In experiments on Si0.5Ge0.5 (alloy, amorphous), the optical gap is 1.43 eV (film, hydrogenated a-Si,Ge:H, about 50 at.% Ge, magnetron sputtered, Tauc plot). Within HSEsol, zinc-blende SiGe is found to have a computed band gap of 1.1 eV.

LiGa3 in Pm-3m was studied in PBEsol+D3(BJ), where its computed band gap equals 0.0 eV.

In the lab, unstrained RbF (Fm-3m) shows a band gap of 10.0 eV (approximate value). Within HSE06@PBE, rock-salt RbF in Fm-3m (under biaxial strain of -2% in the (110) plane) is found to have a computed band gap of 7.6 eV.

Within r2SCAN, Mn2Ge2Se2TeS in Pm (remark: not the ground state) is found to have a computed band gap of 0.0 eV.

Within r2SCAN, Pt2Mo-type VNi2 in Immm (+2% uniaxial strain along [100]) is found to have a computed band gap of 0.0 eV.

Within r2SCAN, NaLiO in F-43m is found to have a computed band gap of 3.6 eV.

tetragonal perovskite PbTiO3 was studied in GW (G₀W₀@LDA), where its computed band gap equals 3.5 eV.

Ti2TaNi2PdGe3 in Amm2 was studied in PBEsol, where its computed band gap equals 0.0 eV.

Within WC, rhombohedral BiAlO3 in R3c (under biaxial strain of -2.25% in the (0001) plane) is found to have a computed band gap of 2.8 eV.

Within r2SCAN+rVV10, SnCl4 in P2/c is found to have a computed band gap of 2.8 eV.

Measurements on MgSnN2 (alloy, Fm-3m) find a band gap of 2.3 eV. Within HSE06+D3(BJ), MgSnN2 in P3m1 is found to have a computed band gap of 0.7 eV.

Within PBEsol, MnFe2Al in I4/mmm (at p = 6 GPa) (remark: doubtful: the gap is so narrow that the bands may be crossed or inverted) is found to have a computed band gap of 0.1 eV.

Ba2LuNbO6 in Fm-3m was studied in PBEsol, where its computed band gap equals 2.8 eV.

Within LDA, AlInGa6As8 in I-42m (ε_[100] = +1%, uniaxial) is found to have a computed band gap of 0.5 eV.

ScGd in Pm-3m was studied in r2SCAN (remark: not the ground state), where its computed band gap equals 0.0 eV.

Within PBEsol, HfTi3O8 in C222 (at p = 12 GPa) is found to have a computed band gap of 2.2 eV.

AuIn2Sn2 in C2/c was studied in r2SCAN, where its computed band gap equals 0.0 eV.

Within revPBE, Si2GeSn in P-4m2 (-1% biaxial strain in the (001) plane) is found to have a computed band gap of 0.2 eV.

Within HSE06@PBE, Y2PF3 in Cmmm (at p = 4 GPa) is found to have a computed band gap of 1.8 eV.

Experiment gives Ga2AlN3 (alloy, P63mc) a band gap of 4.09 eV (film, photoluminescence peak). Ga2AlN3 in P3m1 (P3m1 atomic arrangement with 17% mixed pairs) was studied in optB88-vdW, where its computed band gap equals 2.5 eV.

Within PBE+D3, a sheet of CPH6F (remark: doubtful) is found to have a computed band gap of 5.3 eV.

Au3PdSn4 in P2/m (ε_[100] = -1%, uniaxial) was studied in PBE, where its computed band gap equals 0.0 eV.

As measured, AgAlSe2 (I-42d) has a band gap of 2.5 eV. chalcopyrite AgAlSe2 in I-42d was studied in PBE+D4, where its computed band gap equals 1.2 eV.

Within PBEsol, TiPdCo2Si4 in Pm (at 8 GPa) is found to have a computed band gap of 0.0 eV.